Simulation summary

Pt2SSeTe2 [P3m1, No. 156] / DFT-PBEsol (remark: doubtful: it includes the strain energy of another functional's geometry) / formation energy per atom -0.30 eV per atom
Ge6Si [C2/m, No. 12] / DFT (LDA) (remark: doubtful: it includes the strain energy of another functional's geometry) / formation energy per atom 0.04 eV per atom
SbSe4V [P2/m, No. 10] / DFT (LDA) (remark: doubtful: it includes the strain energy of another functional's geometry) / formation energy per atom -0.40 eV per atom
In2SeTe [P4/mmm, No. 123] / AM05 (remark: doubtful: it includes the strain energy of another functional's geometry) / formation energy per atom -0.36 eV per atom
Ge2BiSbTe5 [Cm] / DFT-PBE (remark: doubtful: it includes the strain energy of another functional's geometry) / formation energy per atom -0.06 eV per atom
epsilon-dititanium nitride / WC (remark: doubtful: it includes the strain energy of another functional's geometry) / formation energy per atom -1.62 eV per atom; vs experiment: formation enthalpy -397.4 kJ/mol (handbook value quoted as experimental)
Hf2Pd [I4/mmm] / MACE-MPA-0 (machine-learned potential) / formation energy per atom -0.53 eV per atom
MoS5SeW2 [Cm, No. 8], ultrathin sheet, 1 layer / PBE+D3(BJ) / formation energy per atom -0.82 eV per atom
cobalt nickel silicide (CoNiSi2) [P2_1, No. 4] / PW91 (remark: doubtful: it includes the strain energy of another functional's geometry) / formation energy per atom -0.48 eV per atom
indium gallium antimonide (In3GaSb4) [P-43m, No. 215] / PET-MAD-S 1.6+D3(BJ) (machine-learned potential) / formation energy per atom -0.20 eV per atom
K2TaNbO6 [Fm-3m] / DFT-PBE (remark: doubtful: it includes the strain energy of another functional's geometry) / formation energy per atom -2.62 eV per atom
spinel sodium wolframate / WC / formation energy per atom -2.14 eV per atom; vs experiment: formation enthalpy -369 kcal/mol (298 K)
Ge2SiSn [Cm, No. 8] / PET-OMAD-S (machine-learned potential) / formation energy per atom 0.06 eV per atom
GePdPtSi [Pm, No. 6] / r2SCAN+rVV10 (remark: doubtful: it includes the strain energy of another functional's geometry) / formation energy per atom -0.55 eV per atom
As2Au2P [C2/m, No. 12] / DFT-PBEsol / formation energy per atom 0.05 eV per atom
hafnium(IV) oxide [P4_2/nmc, No. 137] / MACE-MPA-0+D3(BJ) (machine-learned potential) / formation energy per atom -3.77 eV per atom; vs experiment: HfO2 (monoclinic, P21/c): formation enthalpy -1144.7 kJ/mol (298 K)
O8SiSn2Ti [P3m1, No. 156] / DFT-PBEsol / formation energy per atom -2.07 eV per atom
HfSe2Te2Zr [Pm, No. 6] / PBE+D3(BJ) / formation energy per atom -1.09 eV per atom
Bi2S2ICl [Pmn21] / PBE+D3(BJ) / formation energy per atom -0.72 eV per atom
Hf3SnSe8 [P-3m1], sheet, 1 layer / PET-MAD-S 1.6 (machine-learned potential) (remark: doubtful: it includes the strain energy of another functional's geometry) / formation energy per atom -1.22 eV per atom
indium gallium telluride (In2GaTe3) [Immm, No. 71] / MACE-MPA-0 (machine-learned potential) / formation energy per atom -0.29 eV per atom
strontium palladium oxide (Sr2PdO3) [Immm, No. 71] / DFT-r2SCAN / formation energy per atom -2.32 eV per atom
Ga3AlN4 [Cm] / DFT-r2SCAN (remark: doubtful: it includes the strain energy of another functional's geometry) / formation energy per atom -0.89 eV per atom
wurtzite zinc monosulfide [P6_3mc, No. 186] / DFT-PBE / formation energy per atom -0.80 eV per atom; vs experiment: ZnS (F-43m): formation enthalpy -205.98 kJ/mol (298 K, more stable of two crystalline forms)